Computed values

Ag3CuNi2Sn2 (P-4m2, No. 115) was studied in SevenNet-l3i5 (machine-learned potential) (remark: doubtful: it relaxed to a cell whose proportions differ from the given one's by over 8%), where its elastic constant C44 equals 27.62 GPa, its isotropic Poisson ratio (VRH) equals 0.413, its speed of sound (longitudinal, polycrystalline) equals 3.902 km s⁻¹, its v_t (polycrystal) equals 1.500 km s⁻¹ and its Debye temperature Θ_D from the average sound velocity equals 200.0 K. SrAg2Ge2 (I4/mmm, No. 139) was studied in SevenNet-l3i5 (machine-learned potential), where its average volume per atom equals 22.2 A^3/atom. When it is measured, the volume is 21.49 Å³/atom (diffraction). CdHg2Se3 (P3m1, No. 156) was studied in DFT-PBEsol, where its theoretical density equals 7.222 g/cm^3, its mean nearest-neighbour (NN) spacing equals 2.651 angstrom, its a-axis lattice constant equals 4.336 angstrom, its unit-cell parameter c equals 10.60 angstrom and its average distance from the Se site to its 4 nearest neighbors equals 2.653 angstrom. Co3NiCu3Zn (P-6m2) (at 4 GPa) was studied in PW91, where its magnetic moment equals 0.60 μ_B/atom. Within revTPSS, BaSrRu2O6 (Imm2) is found to have a magnetic moment of 0.39 μ_B/atom. Mo3TaCo12 (R-3m) was studied in EAM (force field), where its elastic constant C11 equals 273.1 GPa, its elastic constant C12 equals 128.1 GPa, its elastic constant C13 equals 91.89 GPa, its elastic constant C33 equals 300.4 GPa and its elastic constant C44 equals 32.44 GPa. Within DFT-PBE, Li3Te4TaO12 (P1, No. 1) ((001) plane strained biaxially by -1.5%) is found to have a directionally averaged hole effective mass (harmonic mean) of 2.774 m0, an E(ε) − E(0) of 1.151 meV atom⁻¹ and an avg. in-plane stress (+ = tension) of -0.649 GPa. AuBiSe2 (P3m1) was studied in PET-OMat-S (machine-learned potential) (remark: doubtful: it includes the strain energy of another functional's geometry), where its E_f equals -0.03 eV atom⁻¹. Within DFT-PBEsol, ZrMoN2 (P-6m2, No. 187) (applied [1-100]–[11-20] shear of +4.5%) is found to have a mean nearest-neighbour (NN) spacing of 2.161 angstrom, a distance from molybdenum to the closest atom in its first coordination shell of 2.122 angstrom and a distance from Mo to its farthest first-shell neighbor of 2.164 angstrom. Al2BAs3 (P3m1, No. 156) was studied in DFT-PBEsol, where its average volume per atom equals 19.8 A^3/atom. Within CHGNet 0.3.0+D3(BJ) (machine-learned potential), Ce2TiO6 (P-3m1) is found to have an average volume per atom of 12.0 A^3/atom. LuNbO4 (P21) was studied in DFT-r2SCAN, where its electron band mass equals 2.06 m0. A 2D form of BiAs5Se2Te7 (keeping the BiSb5Se2Te7 lattice) was studied in BLYP, where its electron band mass equals 0.14 m0. Within rigid-ion Morse (force field), SiGeO4 (Cmmm, No. 65) ([001] axis strained uniaxially by +1.5%) is found to have an average volume per atom of 8.9 A^3/atom. β-hafnium was studied in DFT-r2SCAN, where its average volume per atom equals 22.1 A^3/atom. Experimentally, Hf (P63/mmc) has a volume of 22.38 Å³/atom (diffraction). Within DFT-PBE, Hf2ZrSiO8 (P2, No. 3) is found to have an electron band mass of 0.93 m0.